ordered Sn0.5Ge0.5PtO4 (#71) / HSE06 (remark: doubtful: the cell and its end members may not have kept one structure) / mixing energy relative to SnPtO4 and GePtO4 in the Cmmm structure 14.72 meV atom⁻¹
AgCuAl(100) surface (#107), 4.7 Å thick layer / r²SCAN / mean nearest-neighbor separation 2.562 Å / slab thickness between the outermost nuclei 3.255 Å / minimum atomic pair distance r_min 2.475 Å
IrAgPtNiAl4 (#38) / SCAN+rVV10 / near-Fermi-level density of states (DOS, window half-width ≈ 0.4 eV) 0.322 states/eV per atom
Mn2Rh3Ge (P-3m1) / MACE-MPA-0 (machine-learned potential) / C44 60.30 GPa / Poisson's ratio νH in the Hill approximation 0.356 / isotropic aggregate VP 5.528 km s⁻¹ / isotropic aggregate VS 2.612 km s⁻¹ / ΘD (elastic) 362.3 K
In4AlN3P2 (#160), C atom occupying a N lattice site (C_N) (next to 4 In), doped with 11.1% carbon / OFR2 / near-Fermi-level density of states (DOS, window half-width ≈ 0.4 eV) 0.102 states/eV per atom
Ge8SSe5Te2 (Pm), Ga substituting for Ge (site 6 of 8), 1 in 16 / SCAN (remark: doubtful: it includes the strain energy of another functional's geometry) / substitution energy 0.2 eV
CuBiHfS4 (#74), Ta atom occupying a Hf lattice site (Ta_Hf), site fraction 1/4 / GAM / substitution energy 2.5 eV
Ti2Ru4PtAl3(11-20) surface (#160), 6.4 Å thick layer / PBEsol / WF 4.7 eV
MgIrRhAl (#216), neutral Mg vacancy (V_Mg), supercell size: 32 atoms, reference: pure elements / PBEsol (remark: doubtful) / E_f 3.0 eV
KNa3OBr2 (#71) / PBEsol / formation energy -1.5 eV/atom
V5Ni (C2/m) / r²SCAN / lattice parameter a 4.227 Å / lattice constant b 12.08 Å / unit cell dimension c 2.980 Å
Cs2WBr6(110) surface (#225), 11.2 Å thick layer / AM05 / surface energy γ 0.1 J m⁻²
YInSe3(010) surface (#11), 14.5 Å thick layer / HLE16 / ionization potential (IP) 6.6 eV
ordered Zn0.25Hg0.75Te (#31) / HSE06 / calculated bandgap energy 0.4 eV
ordered HfTa0.5Nb1.5C3 (#164), neutral Ta on the Hf site (Ta_Hf), 36 atoms/cell / rev-vdW-DF2 / near-Fermi-level density of states (DOS, window half-width ≈ 0.4 eV) 0.316 states/eV per atom
ordered Mg0.25Zn0.75S0.75Te0.25 (#6), Li atom occupying a Zn lattice site (Li_Zn) (site 3 of 3), doped with 8.33% lithium / r²SCAN+D3(BJ) / calculated largest spacing between adjacent energy levels near the Fermi level 1.539 eV / calculated energy of the lowest unoccupied state relative to the highest occupied state 0.000 eV
Sr3Fe2GaO9 (#164) / r²SCAN / near-Fermi-level density of states (DOS, window half-width ≈ 0.4 eV) 0.143 states/eV per atom / largest atomic spin magnetic moment 2.972 μB
majindeite (Mg2Mo3O8) / r²SCAN (remark: doubtful: a label or description may not fit the structure that was computed) / lattice parameter a 5.753 Å / unit cell dimension c 10.34 Å; vs experiment: a = 5.763, c = 9.877 Å (293 K, diffraction)
V11Pt(001) surface (#71), 18.7 Å thick layer / HSEsol / near-Fermi-level density of states (DOS, window half-width ≈ 0.2 eV) 0.784 states/eV per atom
LaAgSeTe(11-20) surface (#166), 4.7 Å thick layer / LDA / ionization potential (IP) 5.2 eV
Ag5ZnIn (P4/mmm) / WC / near-Fermi-level density of states (DOS, window half-width ≈ 0.4 eV) 0.334 states/eV per atom
MnFe2CoNi2(110) surface (#99), 6.9 Å thick layer / PBEsol / mean nearest-neighbor separation 2.421 Å / slab thickness between the outermost nuclei 5.985 Å / minimum atomic pair distance r_min 2.376 Å
Y2Ir3Ga (#166), Zn atom occupying a Ga lattice site (Zn_Ga), site fraction 1/4 / LDA (remark: doubtful: it includes the strain energy of another functional's geometry) / substitution energy 0.6 eV
cubic SrTiO3 (Pm-3m) / DD-PBE0 / calculated largest spacing between adjacent energy levels near the Fermi level 3.182 eV / calculated energy of the lowest unoccupied state relative to the highest occupied state 3.182 eV; vs experiment: band gap = 3.2 eV (298 K)
TiV2, (110) film, about 9 Å thick, with Zr for the outermost Ti / MS-PBEl / near-Fermi-level density of states (DOS, window half-width ≈ 0.2 eV) 1.594 states/eV per atom
Sc4PdCu2Ga (#166) / r²SCAN+rVV10 / near-Fermi-level density of states (DOS, window half-width ≈ 0.2 eV) 0.677 states/eV per atom
Sc4RuAg3(110) surface (#123), 6.9 Å thick layer / HSE06 / near-Fermi-level density of states (DOS, window half-width ≈ 0.2 eV) 0.682 states/eV per atom
Ag2TeS (Cmc21), neutral Ag vacancy (next to 2 S), 32-atom cell / LDA / near-Fermi-level density of states (DOS, window half-width ≈ 0.4 eV) 0.175 states/eV per atom
In3AsS3 (Cm), (010) surface, 10.1 Å film / r²SCAN+rVV10 / surface energy γ 0.6 J m⁻²
BaMg5Pt2 (Immm), (010) surface, 12.2 Å film / LDA / calculated bandgap energy 0.0 eV
Sn2Te3 (#166), sheet, 2 ML / r²SCAN+rVV10+SOC (remark: doubtful) / near-Fermi-level density of states (DOS, window half-width ≈ 0.2 eV) 0.485 states/eV per atom
WMoCrC3 (#38) / LAK / calculated bandgap energy 0.0 eV